Computed values

DFT (PBEsol) run on LaAsO [Cmcm] finished: V/N = 19.5 Å^3/atom
r2SCAN+rVV10 run on alpha-magnesium arsenide finished: V/N = 23.4 Å^3/atom; vs experiment: volume 23.43 Å³/atom (diffraction)
r2SCAN meta-GGA run on Ta₃Pd₂Se [P4/nmm] finished: V/N = 17.6 Å^3/atom
r2SCAN meta-GGA run on Sc₃ZnAl₇Ge [I4/mmm] finished: V/N = 17.1 Å^3/atom
r2SCAN+U run on vanadyl phosphate (VO(PO₄)) [C2] finished: V/N = 11.3 Å^3/atom; vs experiment: VO(PO4) (Pnma): volume 11.87 Å³/atom (diffraction)
r2SCAN+U run on GdTiO₃ [Pnma] finished: V/N = 11.9 Å^3/atom
r2SCAN+rVV10 run on Ca2CuTa3N6 [R-3m] finished: V/N = 12.1 Å^3/atom
r2SCAN+rVV10 run on GaAlGe2Si4Te2 [R-3m] finished: V/N = 24.5 Å^3/atom
r2SCAN meta-GGA run on CsB₂AsO₆ [Pna2₁] finished: V/N = 15.6 Å^3/atom
r2SCAN meta-GGA run on Ti₅In₃ [P6₃/mcm] finished: V/N = 19.3 Å^3/atom
r2SCAN meta-GGA run on Lu₂MoO₆ [C2/c] finished: V/N = 12.2 Å^3/atom
r2SCAN+rVV10 run on HgZn2Se3 [I-4m2] finished: V/N = 24.4 Å^3/atom
r2SCAN+U run on MgV3O7 [Pmmn] finished: V/N = 12.0 Å^3/atom
HSE06+D3 run on (Se₂S₂)(SO₃F)₂ [P1̄] finished: V/N = 16.3 Å^3/atom
r2SCAN meta-GGA run on Li₂Zn₄O₅ [Pnnm] finished: V/N = 10.9 Å^3/atom
r2SCAN meta-GGA run on Ba₂LaAuO₄(O₂) [Pc] finished: V/N = 16.8 Å^3/atom
r2SCAN+rVV10 run on Ag₂In₂TeS₃ [C2] finished: V/N = 26.2 Å^3/atom
HSEsol run on gallium vanadate (GaVO₄) [P2/c] finished: V/N = 15.6 Å^3/atom
r2SCAN+rVV10 run on Pt₃Sn₂Sb [Cmcm] finished: V/N = 20.3 Å^3/atom
r2SCAN meta-GGA run on ZnAu₂O₄ [I4₁/amd] finished: V/N = 14.2 Å^3/atom
r2SCAN meta-GGA run on Sc₂WB₆ [P6₃/mmc] finished: V/N = 9.3 Å^3/atom
r2SCAN meta-GGA run on nickel chromate (NiCrO₄) [Cmcm] finished: V/N = 11.3 Å^3/atom; vs experiment: volume 11.57 Å³/atom (diffraction)
r2SCAN+rVV10 run on Cs₂NaNi₂PtRhTe₆ [C2/m] finished: V/N = 29.2 Å^3/atom
r2SCAN+rVV10 run on KInBi [P4/nmm] finished: V/N = 37.4 Å^3/atom
r2SCAN meta-GGA run on Si₂O₃Br₂ [I2₁3] finished: V/N = 22.7 Å^3/atom
r2SCAN+rVV10 run on InSbSeS₂ [Pnma] finished: V/N = 24.8 Å^3/atom
r2SCAN meta-GGA run on Pd3B [Pnma] finished: V/N = 12.7 Å^3/atom; vs experiment: volume 12.49 Å³/atom (diffraction)
r2SCAN+rVV10 run on zinc-blende ZnS [F-43m] finished: V/N = 19.4 Å^3/atom; vs experiment: volume 19.84 Å³/atom (diffraction)
rev-vdW-DF2 run on Cs₄Ba₃Bi(CO₃)₄SeF₃ [Pmm2] finished: V/N = 20.0 Å^3/atom
r2SCAN meta-GGA run on Hf₂Ta [P3̄m1] finished: V/N = 20.6 Å^3/atom
r2SCAN meta-GGA run on SrLaGa₃O₇ [Cmm2] finished: V/N = 14.4 Å^3/atom
r2SCAN+rVV10 run on ReGa2Sn [P42/mnm] finished: V/N = 19.6 Å^3/atom